At the r²SCAN+rVV10 level, Ga$_6$InNbSb$_8$ (F$\bar{4}$3m) shows a ΔH$_f$ of -0.06 eV atom⁻¹.
According to r²SCAN+rVV10, SnGeSi$_8$ (I$\bar{4}$) has a D$_{calc}$ of 3.22 g cm⁻³, a signed distance to the hull of all other phases (positive above) of 41 meV per atom and an atomization energy per atom of 4.56 eV atom⁻¹.
According to a hybrid's calculation of manganese's light (HSE06 ΔSCF on r²SCAN+U's structure, scaled to measurement), MgZn4S5 (Imm2) (ion: Mn2+) has an emission energy E$_{em}$ of Mn²⁺ of 1.5 eV.
At the r²SCAN level, Ir2TaGa (I4/mmm) shows a modulus of rigidity (G) of 98 GPa and an elastic modulus of 264 GPa.
At the r²SCAN level, the (112) surface plane of MnZrGe (Pnma) shows a work function Φ of 4.13 eV.
According to HSE06, Cd2SiO4 (Fd-3m) has a computed E$_g$ (direct) of 2.88 eV and a computed E$_{gap}$ with SO coupling of 2.88 eV.
At the HSE06 level, Nb$_3$I$_7$ (Cmce) shows a computed E$_g$ (direct) of 0.96 eV and a computed E$_{gap}$ with SO coupling of 0.92 eV.
At the r²SCAN+rVV10 level, Ti$_8$Na$_3$B$_{18}$ (P$\bar{6}$m2) (remark: with most of the surface rearranged) shows an elongation of the equilibrium morphology of 1, an equilibrium morphology flatness of 13.25, an area fraction of the dominant facet family in the Wulff shape of 87 % and a weighted surface energy of the Wulff shape of 0.64 J/m^2.
At the r²SCAN+U level, MoVO$_3$ (R$\bar{3}$) shows a magnetization M of 0.00 μ_B/atom.
According to r²SCAN, the (11$\bar{2}$2) surface plane of NbSrON (P6$_3$mc) (remark: may be polar) has a γ$_{surf}$ of 1.02 J/m^2.
According to r²SCAN+rVV10, magnesium phosphide (Mg$_3$P$_2$) (Ia$\bar{3}$) has a magnetization M of 0.00 μ_B/atom.
At the r²SCAN (on a learned potential's structures, which DFT didn't relax again where its forces were small, with any size correction from that potential's own relaxations) level, PaSmO$_4$ (I4$_1$/amd) (remark: here with no correction for the supercell's size) shows a copper interstitial migration energy along the most favorable pathway of 2.17 eV.